{"compound": "MnPdCr4S8", "space_group": "#216", "system": "temperature: 300", "method": "DFT-r2SCAN", "remark": "without scattering by electrons or spins; metallic, and in good metals electrons carry most of the heat; the lattice part leaves out scattering by electrons, so may be too high", "lattice thermal conductivity in its best direction at 300 K by the Boltzmann equation in r2SCAN [W/(m K)]": 3.34, "mean lattice thermal conductivity with one isotope of each element at 300 K by the Boltzmann equation in r2SCAN [W/(m K)]": 3.36, "lattice thermal conductivity along a at 300 K by the Boltzmann equation in r2SCAN [W/(m K)]": 3.34, "lattice thermal conductivity along b at 300 K by the Boltzmann equation in r2SCAN [W/(m K)]": 3.34, "lattice thermal conductivity along c at 300 K by the Boltzmann equation in r2SCAN [W/(m K)]": 3.34}
{"compound": "Ca5CdO6", "space_group": "#12", "system": "temperature: 300", "method": "DFT-r2SCAN", "lattice thermal conductivity in its best direction at 300 K by the Boltzmann equation in r2SCAN [W/(m K)]": 9.65, "mean lattice thermal conductivity with one isotope of each element at 300 K by the Boltzmann equation in r2SCAN [W/(m K)]": 8.41, "share of the heat-carrying phonons' scattering that is by four-phonon collisions at 300 K by the Boltzmann equation in r2SCAN [%]": 10.0, "free path beyond which half of the heat is carried at 300 K by the Boltzmann equation in r2SCAN [nm]": 55.4, "lattice thermal conductivity along a at 300 K by the Boltzmann equation in r2SCAN [W/(m K)]": 9.15, "lattice thermal conductivity along b at 300 K by the Boltzmann equation in r2SCAN [W/(m K)]": 7.37}
{"compound": "zinc-blende beryllium polonide", "space_group": "#216", "method": "DFT-r2SCAN", "lattice thermal conductivity in its best direction at 300 K by the Boltzmann equation in r2SCAN [W/(m K)]": 48.78}
{"compound": "SrTi(PO4)2", "space_group": "#15", "method": "DFT-r2SCAN", "lattice thermal conductivity in its best direction at 300 K by the Boltzmann equation in r2SCAN [W/(m K)]": 3.42}
{"compound": "HgBeS2", "space_group": "#122", "method": "DFT-r2SCAN", "lattice thermal conductivity in its best direction at 300 K by the Boltzmann equation in r2SCAN [W/(m K)]": 2.15}
{"compound": "PbSnS2", "space_group": "#11", "system": "temperature: 300", "method": "r2SCAN+rVV10", "lattice thermal conductivity in its best direction at 300 K by the Boltzmann equation in r2SCAN [W/(m K)]": 2.74, "mean lattice thermal conductivity with one isotope of each element at 300 K by the Boltzmann equation in r2SCAN [W/(m K)]": 1.79, "share of the heat-carrying phonons' scattering that is by four-phonon collisions at 300 K by the Boltzmann equation in r2SCAN [%]": 9.4, "free path beyond which half of the heat is carried at 300 K by the Boltzmann equation in r2SCAN [nm]": 11.3, "lattice thermal conductivity along a at 300 K by the Boltzmann equation in r2SCAN [W/(m K)]": 0.88, "lattice thermal conductivity along b at 300 K by the Boltzmann equation in r2SCAN [W/(m K)]": 2.74, "measured": "PbSnS2 (alloy, Pnma): thermal conductivity 1.16 W/(m K) (in the basal plane, 295 K)"}
{"compound": "CdInSbSe", "space_group": "#160", "method": "r2SCAN+rVV10", "lattice thermal conductivity in its best direction at 300 K by the Boltzmann equation in r2SCAN [W/(m K)]": 5.96}
{"compound": "Mg2Ge3O8", "space_group": "#12", "method": "DFT-r2SCAN", "lattice thermal conductivity in its best direction at 300 K by the Boltzmann equation in r2SCAN [W/(m K)]": 24.35}